With PW91, we obtain for CoPtNi in P3m1 a density of states within about 0.2 eV of the Fermi level of 1.145 states/eV per atom, a mean Fermi velocity of 3.348 10⁵ m/s, a spin polarisation near the Fermi level of -69.66 % and a largest spin moment on one atom of 1.855 μB.
With MACE-MPA-0 (machine-learned potential), we obtain for Mn2IrCoGe2 in P-6m2 (-1% biaxial strain in the (0001) plane) an energy relative to the unstrained cell of 3.675 meV/atom and a mean in-plane stress, positive in tension of -4.405 GPa.
With MACE-MPA-0 (machine-learned potential), we obtain for hexagonal N2NbSY in P-6m2, hexagonal (+0.5% [0001] uniaxial strain) (remark: without LO-TO splitting) a highest zone-center phonon frequency of 680 cm⁻¹.
With PBEsol, we obtain for Y3Sc3InN7 in R3m (-1.5% biaxial strain in the (0001) plane) a volume of 12 Å³ per atom.
Calculations on Ag3Cu4Al5 in Cmm2 with PBEsol yield a lattice constant a of 4.830 Å, a lattice constant b of 8.422 Å, a lattice constant c of 8.762 Å, a density of 6.641 g/cm³, a mean distance to the nearest neighbour of 2.524 Å and a shortest distance from Al to its first shell of neighbours of 2.470 Å.
With PBEsol, we obtain for tetragonal Fe-Pb compound FePb2 in P42/mnm, tetragonal a density of 11.05 g/cm³, a mean distance to the nearest neighbour of 2.573 Å, a lattice constant a of 6.464 Å, a lattice constant c of 3.384 Å and a mean distance from the Pb site to its 3 nearest neighbours of 2.603 Å.
Calculations on trigonal Ga4SSeTe2 in P3m1, trigonal with PBE+D3(BJ) (remark: without LO-TO splitting) yield a highest zone-center phonon frequency of 294 cm⁻¹.
Experiment gives CaAu5 (F-43m) a band gap of 0 eV (AuBe5 type, a metal, no gap). With vdW-DF, we obtain for CaAu5 in F-43m a theoretical band gap of 0.0 eV.
Calculations on rhombohedral molybdenum disulfide (pressure: 6 GPa) with PBE+D3(BJ) yield a change in volume of -8.014 %.
Calculations on hexagonal ReS2Se2W in P-6m2, hexagonal (-1% [1-100] uniaxial strain) with PBE+D3(BJ) yield a theoretical band gap of 0.0 eV.
Measurements on NaGe2N3 (Cmc21) find a = 9.866, b = 5.783, c = 5.122 Å (powder, time-of-flight neutron diffraction, on the paper's own axes). Calculations on NaGe2N3 in Cmc21 (-2.25% uniaxial strain along [010]) with PBE yield a lattice constant a of 10.04 Å, a lattice constant b of 5.718 Å, a lattice constant c of 5.210 Å, a density of 4.672 g/cm³, a mean distance to the nearest neighbour of 1.924 Å and a shortest distance from Ge to its first shell of neighbours of 1.814 Å.
Calculations on monoclinic Cs2S4Si in C2/m, monoclinic with PBE yield a formation energy of -1.1 eV per atom.
Calculations on hexagonal boron arsenide (BAs) in P63/mmc, hexagonal (+3% isotropic strain within the (0001) plane) with rev-vdW-DF2 yield a lowest optical phonon at the zone centre (negative if imaginary) of 26.23 cm⁻¹.
Calculations on rhombohedral iron(III) sulfide (Fe2S3) in R-3c, rhombohedral (+1.5% [0001] uniaxial strain) with r2SCAN yield an energy relative to the unstrained cell of 1.845 meV/atom and a uniaxial stress, positive in tension of 2.447 GPa.
Calculations on monoclinic molybdenum platinum nickel silicide (Mo2Pt4NiSi5) in Pm, monoclinic with PET-OMat-S (machine-learned potential) yield a volume of 15 Å³ per atom.
Calculations on tetragonal ordered W0.5Mo0.5O3 in P4mm, tetragonal with PBE0@PBE yield a theoretical band gap of 2.4 eV.